crystal & symmetry & functional & position of the strongest Raman peak above 50 cm⁻¹ [1/cm] & differential Raman cross-section per unit volume of the most intense peak above 50 cm⁻¹ [10⁻⁹ per cm and steradian] & total Raman scattering efficiency above 50 cm⁻¹ (excluding LO modes) [10⁻⁹ per cm and steradian] & integrated intensity of the strongest Raman peak relative to the total above 50 cm⁻¹ (LO modes excluded) [%] & highest Γ-point phonon frequency without LO–TO splitting [1/cm] & lab value \\
\hline
2H-TaLiS$_{2}$ & - & r²SCAN & 310 & 5919.7 & 6469.6 & 91 & 442 & - \\
TiMgNaKO$_{4}$ & I-4, no. 82 & GGA-PBEsol & 756 & 86.6 & 200.6 & 43 & 756 & - \\
zinc-blende BeSe & - & r²SCAN & 493 & 238.5 & 238.5 & 100 & 493 & BeSe (F-43m): highest zone-centre phonon = 501 cm⁻¹ (film, Raman scattering) \\
BrF$_{3}$ & P2$_{1}$2$_{1}$2$_{1}$, no. 19 & r²SCAN+D4 & 621 & 450.4 & 1643.5 & 27 & 624 & - \\